Na₄Eu₂GeAs₄ (Cc, #9); PBE+U; lattice parameter along the a axis 9.681 Å; lattice constant b 16.70 Å; c-axis lattice parameter 7.435 Å; β (conventional cell) 91.60 deg
Dy₂Mn₁₂P₇ (P6̄, #174); GGA-PBE; lattice parameter along the a axis 9.278 Å; c-axis lattice parameter 3.599 Å
Zn₃InGaO₆ (R3m, #160); GGA-PBE; lattice parameter along the a axis 3.378 Å; c-axis lattice parameter 42.36 Å; D_calc 5.672 g/cc; mean distance to the closest neighbouring atom 2.013 Å
Pb₂SnSSe₂ (Immm, #71), under uniaxial strain of +0.75% in the [100] direction; GGA-PBEsol; lattice parameter along the a axis 4.254 Å; lattice constant b 6.000 Å; c-axis lattice parameter 12.65 Å; D_calc 7.438 g/cc; mean distance to the closest neighbouring atom 2.959 Å; shortest Se–neighbor distance in the first coordination shell 2.971 Å
SnSi₄C₃Ge₂ (P3m1, #156); GGA-PBEsol; lattice parameter along the a axis 3.465 Å; c-axis lattice parameter 14.73 Å; D_calc 4.472 g/cc; mean distance to the closest neighbouring atom 2.015 Å
MnCoPd₂ (Pmmm, #47), +1.2% isotropic strain within the (100) plane; GGA-PBE; lattice parameter along the a axis 2.747 Å; lattice constant b 3.766 Å; c-axis lattice parameter 5.531 Å; D_calc 9.480 g/cc; mean distance to the closest neighbouring atom 2.701 Å; shortest Mn–neighbor distance in the first coordination shell 2.728 Å
Pd₃In₃Sn₂ (R3m, #160), at 6 GPa; GGA-PBE; lattice parameter along the a axis 4.484 Å; c-axis lattice parameter 28.57 Å; D_calc 9.021 g/cc; mean distance to the closest neighbouring atom 2.759 Å; shortest In–neighbor distance in the first coordination shell 2.694 Å; d_max from In to its first coordination shell 3.458 Å
GdNi₄B (P6/mmm, #191); PBE+U; lattice parameter along the a axis 5.000 Å; c-axis lattice parameter 6.958 Å [measured: a = 5.011 Å (298 K)]
Fe₂PtNi (C2/m, #12); GGA-PBE; lattice parameter along the a axis 8.692 Å; lattice constant b 2.675 Å; c-axis lattice parameter 4.469 Å; D_calc 11.89 g/cc; mean distance to the closest neighbouring atom 2.553 Å; β (conventional cell) 100.9 deg
ZrNbN₂ (P4/mmm, #123); GGA-PBEsol; lattice parameter along the a axis 3.155 Å; c-axis lattice parameter 4.472 Å; D_calc 7.915 g/cc; mean distance to the closest neighbouring atom 2.231 Å
Zn8S7Se (P3m1); GGA-PBE; lattice parameter along the a axis 3.873 Å; c-axis lattice parameter 25.34 Å; D_calc 4.170 g/cc; mean distance to the closest neighbouring atom 2.363 Å
CsCu₃S₂ (P3̄m1, #164); GGA-PBE; lattice parameter along the a axis 5.414 Å; D_calc 3.755 g/cc; mean distance to the closest neighbouring atom 2.421 Å
NbMnGe (P6̄2m, #189); GGA-PBEsol; lattice parameter along the a axis 6.443 Å; c-axis lattice parameter 3.533 Å; D_calc 8.648 g/cc; mean distance to the closest neighbouring atom 2.481 Å [measured: a = 6.54, c = 3.631 Å (hexagonal)]
Co₃Pt₃PdZn (P4mm, #99); GGA-PBEsol; lattice parameter along the a axis 2.691 Å; c-axis lattice parameter 14.50 Å; D_calc 14.77 g/cc; mean distance to the closest neighbouring atom 2.614 Å
ErGdMn₁₂P₇ (P6̄, #174); PBE+U; lattice parameter along the a axis 9.287 Å; c-axis lattice parameter 3.600 Å
ordered Li₀.₅Na₀.₅Cl₀.₅Br₀.₅ (R3m, #160), +3% isotropic strain within the (0001) plane; GGA-PBE; lattice parameter along the a axis 4.071 Å; c-axis lattice parameter 19.20 Å; D_calc 2.627 g/cc; mean distance to the closest neighbouring atom 2.789 Å; shortest Cl–neighbor distance in the first coordination shell 2.765 Å; d_max from Cl to its first coordination shell 2.843 Å
IrPt2NiSi4 (Pm), -3% biaxial strain in the (100) plane; LDA; lattice parameter along the a axis 5.512 Å; lattice constant b 3.380 Å; c-axis lattice parameter 5.708 Å; D_calc 11.76 g/cc; mean distance to the closest neighbouring atom 2.333 Å; shortest Ni–neighbor distance in the first coordination shell 2.292 Å
CuBiTeSe (Pmc21); GGA-PBE; lattice parameter along the a axis 4.250 Å; lattice constant b 4.370 Å; c-axis lattice parameter 12.63 Å; D_calc 6.783 g/cc; mean distance to the closest neighbouring atom 2.544 Å; shortest Bi–neighbor distance in the first coordination shell 2.713 Å
Ti2TaNbSi8 (Cm), -0.5% uniaxial strain along [001]; GGA-PBEsol; lattice parameter along the a axis 7.057 Å; lattice constant b 7.170 Å; c-axis lattice parameter 6.966 Å; D_calc 5.786 g/cc; mean distance to the closest neighbouring atom 2.504 Å; shortest Si–neighbor distance in the first coordination shell 2.412 Å
TiPtSi (Pnma, #62), +2% isotropic strain within the (001) plane; GGA-PBEsol; lattice parameter along the a axis 6.428 Å; lattice constant b 3.856 Å; c-axis lattice parameter 7.225 Å; D_calc 10.05 g/cc; mean distance to the closest neighbouring atom 2.464 Å; shortest Ti–neighbor distance in the first coordination shell 2.625 Å [measured: TiPtSi (Pnma): a = 6.335, b = 3.801, c = 7.336 Å (powder XRD, on the paper's own axes)]
Sc₂Mo₄Al₃C₃ (Cmcm, #63), +0.8% isotropic strain within the (001) plane; GGA-PBE; lattice parameter along the a axis 9.469 Å; lattice constant b 5.428 Å; c-axis lattice parameter 13.47 Å; D_calc 5.667 g/cc; mean distance to the closest neighbouring atom 2.278 Å; shortest Al–neighbor distance in the first coordination shell 2.718 Å
ZnSiN2 (P-6m2); rev-vdW-DF2; lattice parameter along the a axis 3.178 Å; c-axis lattice parameter 5.518 Å; D_calc 4.180 g/cc; mean distance to the closest neighbouring atom 1.835 Å; shortest Si–neighbor distance in the first coordination shell 1.835 Å; d_max from Si to its first coordination shell 1.835 Å
monoclinic Ga₂O₃, +3% isotropic strain within the (001) plane; GGA-PBEsol; lattice parameter along the a axis 12.64 Å; lattice constant b 3.141 Å; c-axis lattice parameter 5.726 Å; D_calc 5.649 g/cc; mean distance to the closest neighbouring atom 1.882 Å; shortest Ga–neighbor distance in the first coordination shell 1.844 Å [measured: Ga2O3 (C2/m): a = 12.226, b = 3.039, c = 5.808 Å (295 K, powder X-ray diffraction, on the paper's own axes); unstrained Ga2O3 (β, C2/m): density 5.9 g/cm³]
Co6ZrSiGe5 (P6mm), at 2.5 GPa; GGA-PBEsol; lattice parameter along the a axis 4.947 Å; c-axis lattice parameter 7.668 Å; D_calc 8.542 g/cc; mean distance to the closest neighbouring atom 2.411 Å; shortest Co–neighbor distance in the first coordination shell 2.383 Å; d_max from Co to its first coordination shell 2.583 Å
K₄FeBi₂ (C222₁, #20); GGA-PBE; lattice parameter along the a axis 6.218 Å; lattice constant b 10.72 Å; c-axis lattice parameter 17.53 Å
BaYCo₄O₇ (Cmc2₁, #36); PBE+U; lattice parameter along the a axis 6.393 Å; lattice constant b 11.01 Å; c-axis lattice parameter 10.37 Å
ordered PtGe₀.₅Si₀.₅ (Pmn2₁, #31), at 5 GPa; GGA-PBEsol; lattice parameter along the a axis 3.607 Å; lattice constant b 5.655 Å; c-axis lattice parameter 5.944 Å; D_calc 13.44 g/cc; mean distance to the closest neighbouring atom 2.451 Å; shortest Si–neighbor distance in the first coordination shell 2.416 Å
CdMnO₂ (R3̄m, #166), at 5 GPa; GGA-PBE; lattice parameter along the a axis 3.229 Å; c-axis lattice parameter 15.89 Å; D_calc 6.924 g/cc; mean distance to the closest neighbouring atom 2.249 Å; shortest O–neighbor distance in the first coordination shell 2.209 Å; d_max from O to its first coordination shell 2.369 Å
B₂NP (P6̄m2, #187), at 1 GPa; PBE+D3(BJ); lattice parameter along the a axis 2.910 Å; c-axis lattice parameter 6.880 Å; D_calc 2.192 g/cc; mean distance to the closest neighbouring atom 1.680 Å; shortest P–neighbor distance in the first coordination shell 1.680 Å; d_max from P to its first coordination shell 1.680 Å
NbMn₂Al (Fm3̄m, #225); GGA-PBE; lattice parameter along the a axis 5.998 Å; D_calc 7.073 g/cc; mean distance to the closest neighbouring atom 2.597 Å; shortest Nb–neighbor distance in the first coordination shell 2.597 Å; d_max from Nb to its first coordination shell 2.597 Å
hexagonal ZnTe (P6₃mc, #186); GGA-PBEsol; lattice parameter along the a axis 4.281 Å; c-axis lattice parameter 7.045 Å; D_calc 5.732 g/cc; mean distance to the closest neighbouring atom 2.627 Å [measured: a = 4.31, c = 7.09 Å (hexagonal high-temperature form, high-temperature form, above 430 C); ZnTe (F-43m): density 5.7 g/cm³ (300 K)]
Ag₃Cu₃In₂ (Pmm2, #25), under uniaxial strain of -1% in the [100] direction; GGA-PBEsol; lattice parameter along the a axis 2.883 Å; lattice constant b 8.520 Å; c-axis lattice parameter 5.376 Å; D_calc 9.353 g/cc; mean distance to the closest neighbouring atom 2.652 Å; shortest Ag–neighbor distance in the first coordination shell 2.604 Å